Calculated properties

According to rVV10, FeBr2 [P-3m1, trigonal] (remark: in its own antiferromagnetic order) has a magnetic moment of 0.00 μB/atom. As measured, FeBr2 (P-3m1) has a saturation moment per atom of 1.416 μB (in a saturating field, 4.2 K, magnetization above the metamagnetic transition at 3.15 T).
At the optB86b-vdW level, CdFe2O4 spinel ferrite (remark: in its own antiferromagnetic order) shows a magnetic moment of 0.00 μB/atom.